First-principles data

| Compound | Symmetry | System | Functional | Result | expt. |
|---|---|---|---|---|---|
| Ca1 Cu1 La1 S1 Se2 | Cmcm, #63 | - | r²SCAN+rVV10 | formation energy -1.86 eV atom⁻¹ | - |
| stannite Cu2ZnSiTe4 | I-42m, #121 | - | HSE06 | computed band gap 1.02 eV | band gap = 1.47 eV (tetragonal) |
| Ca1 F4 H2 | Fddd, #70 | - | r2SCAN | formation energy -2.80 eV atom⁻¹ | - |
| CsCl-type TlI | - | - | r²SCAN, of the electrons alone | optical index n 2.542; optical anisotropy Δn 0.000 | refractive index = 2.78 (CsCl type, at 589 nm, approximate) |
| Lu1 O6 Sb1 Sr2 | I4/m, #87 | - | r²SCANh | computed band gap 5.48 eV | - |
| Ba1 Cs2 I4 | Imma, #74 | - | PBE | magnetic moment per atom 0.00 μ_B/atom | - |
| LiTiO2 | I41/amd | bands: r2scan, kelvin: 600 | r²SCAN+DMFT on the frontier bands at 600 K, paramagnetic | paramagnetic gap from DMFT on the frontier bands 0.0 eV; long-lived local moment along one axis from paramagnetic DMFT on the frontier bands 0.2 μ_B; z component of the instantaneous local moment in frontier-band DMFT 1 μ_B | - |
| PbCr2O4 | Fd-3m | - | r²SCAN+U | largest local moment 2.53 μ_B; magnetization 0.79 T; energy gain of the FM state over the most stable alternative spin configuration 8 meV per magnetic atom | - |
| O4 Pd2 Y1 | I4_1/a, #88 | - | r2SCAN | magnetic moment per atom 0.00 μ_B/atom | - |
| N2 Pa1 | C2/m, #12 | - | r2SCAN | computed smallest valence-to-conduction band separation at the same k-point 1.28 eV | - |
| Br6 H8 P2 Re1 | Fm-3m, #225 | - | r²SCAN+rVV10 | largest local moment 1.98 μ_B; magnetization 0.00 T; energy gain of the FM state over the most stable alternative spin configuration -7 meV per magnetic atom | - |
| Ba2 O6 Sb1 Sc1 | Fm-3m, #225 | - | r2SCAN | formation energy -2.96 eV atom⁻¹ | - |
| Co1 Cr1 O4 | I-4, #82 | - | r²SCAN+U | largest local moment 2.46 μ_B; magnetization 0.00 T; energy gain of the FM state over the most stable alternative spin configuration -8 meV per magnetic atom | - |
| Al4 Ir1 Pr1 Si2 | P4/mmm, #123 | - | PBE | mean atomic volume 18.4 Å^3/atom | - |
| LaWN3 | R3c | - | HSE06 with spin-orbit coupling | computed band gap 1.98 eV | band gap = 1.2 eV (powder) |
| Co15 Li2 Y2 | R-3m, #166 | - | r2SCAN | ρ 7.34 g cm⁻³; cohesive energy 4.37 eV atom⁻¹; density of states at the Fermi level 0.67 per eV per atom | - |